Computed values

Crystal  Space group  System  measured  Method  Remark  Result
InGaS2  I4/mcm  -  -  r²SCAN+rVV10  -  net moment 0.00 μB per atom
Ta8Pt2C7  P-3m1  -  -  PBEsol  -  energy of formation -0.64 eV per atom
Sr4Bi2O  I4/mmm  -  -  QSGW with the vertex  -  band gap by QSGW with the vertex 2.00 eV; least direct gap by QSGW with the vertex 2.10 eV
Ge2Si17  Imma  -  -  HSE06  -  energy of formation 0.01 eV per atom
NaCu3S2  R32  without spin polarization  -  r²SCAN+rVV10  -  volume 16.6 Å³ per atom
AlWO4  P21/c  -  AlWO4 (C2/m): volume = 9.78 Å³/atom (diffraction)  r²SCAN+U, at 300 K with vibrations  -  volume at 300 K with vibrations by r2SCAN+U 9.98 Å³ per atom
CoPt3Cu2  P4/mmm  neutral Co vacancy  -  r2SCAN  -  change of the net moment by a vacancy -1.65 μB
titanium tetrafluoride (TiF4)  I41/a  -  -  r²SCAN+U+rVV10  -  shear modulus 20 GPa; Young's modulus 48 GPa
CaBe8N6  C2/m  -  -  r2SCAN  -  density 2.92 g/cm³; cohesive energy 5.26 eV/atom
LaI2Cl  I4/m  -  -  r2SCAN  -  bulk modulus 21 GPa
Ca4(CN2)N2  Pnma  (101) slab  -  r²SCAN+rVV10  may be polar  surface energy 1.00 J/m²
RuGa2  Fddd  -  -  r2SCAN  -  bulk modulus 180 GPa
Ge5Te2S8  I-4  -  -  r2SCAN  -  energy above competing phases 29 meV/atom
Na2YRu4P4  I4/mmm  -  -  r2SCAN  -  computed band gap 0.00 eV
orthorhombic perovskite zinc metagermanate  -  -  -  r²SCANh  -  volume 9.2 Å³ per atom
Hf2Ta3C5  C2/m  -  -  r2SCAN  -  bulk modulus 302 GPa
TiRhSi  Pnma  neutral Ti vacancy  -  r2SCAN  -  change of the net moment by a vacancy 0.00 μB
BiAlO4  I41md  -  -  r2SCAN  -  bulk modulus 180 GPa
chalcopyrite cadmium silicon phosphide  -  -  band gap = 2.2 eV (chalcopyrite, 0 K)  G0W0 with spin-orbit coupling  -  computed band gap 2.12 eV
SrSiF  R-3m  -  -  r²SCAN+rVV10  -  shear modulus 43 GPa; Young's modulus 106 GPa
La2InAlO6  P21/c  -  -  HSE06  -  volume 12.4 Å³ per atom
Na2Ba3Bi2Zn2Zr2O7  I4/mmm  -  -  r2SCAN  -  energy of formation -2.38 eV per atom
Mo2TcGe3Si3  Pnma  -  -  r2SCAN  -  energy of formation -0.31 eV per atom
Ni3W7O20  C2/m  -  -  r2SCAN  -  largest atomic moment 1.60 μB; magnetisation 0.00 T; size of the spin polarisation at Fermi level 0.00 %; lead of parallel spins over the best other order -8 meV per magnetic atom
Li2CaMgAl2N4  P-1  -  -  r2SCAN  -  energy of formation -1.15 eV per atom
GaRhSe3  Pnma  -  -  r2SCAN  -  density 5.62 g/cm³; energy above competing phases -13 meV/atom; cohesive energy 3.79 eV/atom
BaV2WO6  Amm2  (131) surface  -  r2SCAN  may be polar  surface energy 1.54 J/m²
ZnInSb2Se4S2  P21/m  -  -  r²SCAN+rVV10  -  energy of formation -0.44 eV per atom
sodium lanthanum oxide (NaLaO2)  R-3m  -  -  HSE06  -  computed least direct gap 4.97 eV
diantimony trioxide (Sb2O3)  P21/c  -  Sb2O3 (phase not stated): density = 5.5 g/cm³ (specific gravity, commercial pigment or extender grade), cohesive energy = 4.14 eV per atom (heats of formation)  r2SCAN  -  density 5.30 g/cm³; energy above competing phases 18 meV/atom; cohesive energy 4.11 eV/atom
Nb6Tc7Al  R-3  (21-30) slab  -  r2SCAN  -  surface energy 2.99 J/m²
alpha-silver metavanadate  C2/c  (100) slab  -  r2SCAN  perhaps lowered by a distortion  surface energy 0.34 J/m²